compound & symmetry & system & functional & remark & result & observed \\
\hline
rutile GeO2 & P42/mnm & +2% uniaxial strain along [001], other dimensions held & PBE & without LO-TO splitting & top optical phonon 764 cm⁻¹ & unstrained GeO2 (rutile, P42/mnm): highest zone-centre phonon 870 cm⁻¹ (single crystal, B2g, Raman) \\
ordered Cd$_{0.5}$Zn$_{0.5}$S$_{0.5}$Se$_{0.5}$ & Pmm2, #25 & at 1 GPa & PBEsol & - & hole mass (harmonic mean over directions) 0.240 m_e & - \\
BC8 Ge & - & -1% (111) biaxial strain & Tersoff (force field) & - & energy relative to the unstrained cell 1.778 meV/atom; mean in-plane stress, positive in tension -1.367 GPa & - \\
AsFeNa & P4/nmm, #129 & uniaxial [001] strain of -2% & PBE & doubtful & calculated band gap 0.0 eV & - \\
CuIrSc$_{4}$Zn$_{2}$ & R-3m, #166 & in the Lu$_{4}$IrCuZn$_{2}$ lattice & PBEsol & - & density of states within about 0.2 eV of the Fermi level 0.594 states/eV per atom & - \\
WMo6C7 & P-6m2 & - & r²SCAN & - & volume 10 Å³ per atom & - \\
ordered Hf$_{0.4}$Zr$_{0.6}$N & C2/m, #12 & +1.2% (010) biaxial strain & optB88-vdW & - & density of states within about 0.2 eV of the Fermi level 0.322 states/eV per atom & - \\
2H-LiNbS$_{2}$ & P6$_{3}$/mmc, #194 & uniaxial [11-20] strain of -2.4% & PBEsol & - & lattice constant a 3.323 Å; lattice constant c 12.93 Å; density 4.472 g/cm³; mean distance to the nearest neighbour 2.478 Å; shortest distance from S to its first shell of neighbours 2.464 Å; longest distance from S to its first shell of neighbours 2.538 Å & unstrained LiNbS2 (P63/mmc): a = 3.331, c = 12.9 Å (diffraction) \\
tetragonal PbTiO3 & P4mm & - & r²SCAN & doubtful: it includes the strain energy of another functional's geometry & energy of formation -2.5 eV per atom & formation enthalpy -1194 kJ/mol (298 K, Kubaschewski's thermochemical tables) \\
ordered In$_{1.5}$Al$_{0.5}$O$_{3}$ & R3, #146 & - & LDA & - & mean electron mass 0.18 electron masses & - \\
TiVCN & P4/mmm & - & PBEsol & - & density of states within about 0.2 eV of the Fermi level 0.528 states/eV per atom; mean Fermi velocity 4.922 10⁵ m/s & - \\
NbS$_{7}$SeW$_{3}$ & P3m1, #156 & - & rev-vdW-DF2 & - & volume 19 Å³ per atom & - \\
ordered W$_{0.5}$Mo$_{0.5}$N & Pnnm, #58 & +1.6% (001) biaxial strain & PBE & - & lattice constant a 5.029 Å; lattice constant b 5.841 Å; lattice constant c 2.822 Å; density 12.33 g/cm³; mean distance to the nearest neighbour 2.201 Å; shortest distance from Mo to its first shell of neighbours 2.205 Å & - \\
RuGe & Pm-3m & on the lattice of RuSi & r²SCAN & without LO-TO splitting & top optical phonon 218 cm⁻¹ & - \\
3C-SiC & F-43m & - & optB88-vdW & - & calculated band gap 1.6 eV & band gap 2.36 eV (3C, 300 K) \\
ordered Ta$_{0.6}$Nb$_{0.4}$C & R-3m, #166 & -1% (0001) biaxial strain & PBEsol & - & strain normal to the (0001) plane 0.726 % & - \\